Formula  Space group  System  Theory  Remark  Result  experiment
Bi2Te2Se  R-3m  -1.5% biaxial strain in the (0001) plane  DFT-LDA  without LO-TO splitting  highest Γ-point phonon frequency 157 cm^-1  unstrained Bi2Te2Se (ordered tetradymite, quintuple layers Te-Bi-Se-Bi-Te, R-3m): highest zone-centre phonon 154.6 cm⁻¹ (single crystal, 10 K, Raman scattering)
Ge₂PbSi  P3m1  on the lattice of SnSiGe2  GGA-PBEsol  -  ⟨dNN⟩ 2.455 angstrom; ⟨dNN⟩ (Pb site, 4-fold coordination) 2.611 angstrom  -
beta-MnO2  P42/mnm  +1.2% biaxial strain in the (001) plane  GGA-PBEsol  -  unit cell dimension a 4.423 angstrom; c-axis lattice parameter 2.805 angstrom; D_calc 5.261 g/cm3; ⟨dNN⟩ 1.867 angstrom; shortest O–X distance (X in the first shell) 1.867 angstrom; first-shell O bond distance (max.) 1.896 angstrom  unstrained MnO2 (polianite, P42/mnm): density 4.9 g/cm³; unstrained MnO2 (pyrolusite, P42/mnm): a = 4.38, c = 2.85 Å (powder, XRD)
K₂NbO₆Ta  Pmm2  -  GGA-PBEsol  -  formation energy per atom -2.70 eV atom⁻¹  -
C₆Si₅Sn  P3m1  -  r²SCAN  -  me* 0.42 m0  -
Li2TaNbO6  Amm2  -  GGA-PBEsol  -  cell volume per atom 13.8 A^3/atom  -
ordered Cd₀.₅Zn₀.₅S  R3m  -  GGA-PBE  -  D_calc 4.380 g/cm3; ⟨dNN⟩ 2.407 angstrom; unit cell dimension a 4.004 angstrom; c-axis lattice parameter 19.82 angstrom; ⟨dNN⟩ (S site, 4-fold coordination) 2.463 angstrom  -
Al₂InN₄Y  P4̄2m  -  PET-OMat-S (machine-learned potential)  -  formation energy per atom -0.96 eV atom⁻¹  -
Cu2MnBr6  -  sheet  GGA-PBE  doubtful: the gap is so narrow that the bands may be crossed or inverted  computed band gap 0.12 eV  -
Ca₅Fe₂O₁₄V₃  P1  -  PBE+U  -  maximum local spin moment 3.750 Bohr magnetons  -
CdGa₄O₈Zn  C2/m  -  GGA-PBE  doubtful  hole effective mass mh* harmonically averaged over directions 1.665 m0  -
Al₈MoTi₃  Imm2  +3% biaxial strain in the (001) plane  GGA-PBEsol  -  first-shell Ti bond distance (max.) 3.001 angstrom; ε⊥ (normal to the (001) plane) -2.457 %  -
Ti3NbCo8  R3m  -  SevenNet-l3i5 (machine-learned potential)  without LO-TO splitting  highest Γ-point phonon frequency 331 cm^-1  -
AsO₆PbSb  P312  -  DFT-LDA  -  computed lowest direct band-gap energy E_dir 2.300 eV  -
MoN  P6₃/mmc  -1.6% biaxial strain in the (10-10) plane  GGA-PBE  -  DOS near EF (about ±0.2 eV) 0.386 states/eV per atom; energy relative to the unstrained structure 12.36 meV per atom; mean biaxial stress (tension positive) -12.58 GPa  -
HfPtS₄  P2/m  +1% uniaxial strain along [100]  MACE-MPA-0+D3(BJ) (machine-learned potential)  -  energy relative to the unstrained structure 0.325 meV per atom; stress along the uniaxial loading direction (positive for tension) 0.515 GPa  -
CoNiSi₂  Pmc2₁  at 12 GPa  r²SCAN  -  DOS near EF (about ±0.2 eV) 0.284 states/eV per atom  -
ordered Zr₀.₂₅Ti₀.₇₅Si₂  Amm2  -0.75% uniaxial strain along [100]  r²SCAN  -  computed band gap 0.00 eV  -
PrRu3C2  P6/mmm  -  GGA-PBE  -  net spin moment 0.29 μB/atom  -
Ba₂LaNbO₆  Fm3̄m  -  GGA-PBE  -  computed band gap 3.08 eV  -
HfO₉Sr₃Ti₂  P4/mmm  +1% biaxial strain in the (001) plane  SevenNet-l3i5 (machine-learned potential)  -  energy relative to the unstrained structure 2.842 meV per atom; mean biaxial stress (tension positive) 3.448 GPa  -
Ba₂O₆SnZr  Fm3̄m  -  revTPSS  -  cell volume per atom 14.6 A^3/atom  -
O₂Si  C2/c  -  GGA-PBE  doubtful  hole effective mass mh* harmonically averaged over directions 2.422 m0  -
half-Heusler PdSnZr  -  -  MACE-MPA-0+D3(BJ) (machine-learned potential)  -  shear modulus (VRH average) 47.71 GPa; polycrystalline Young's modulus (Hill) 127.4 GPa; elastic stiffness coefficient c11 183.3 GPa; elastic stiffness coefficient c12 101.9 GPa; elastic stiffness coefficient c44 53.04 GPa; Poisson's ratio (Voigt–Reuss–Hill average) 0.335  -